PbHfO3 (Pbam): theory against experiment

Static dielectric constant: calculated: DFT-PBEsol 88.9; r2SCAN+D4 93.8; revPBE+D3 92.9; DFT-HSE06 100; DFT-PBE 106; DFT (LDA) 82.2; r2SCANh 93.8; B3LYP 112; PBE0 98.6; DFT-r2SCAN 82.6; HSEsol 87.6; r2SCAN+rVV10 86; BLYP 123; PBE+D3 91.9 | measured: 120 (powder, dielectric measurement at room temperature); 390 (300 K, at 100 kHz); 90 (powder)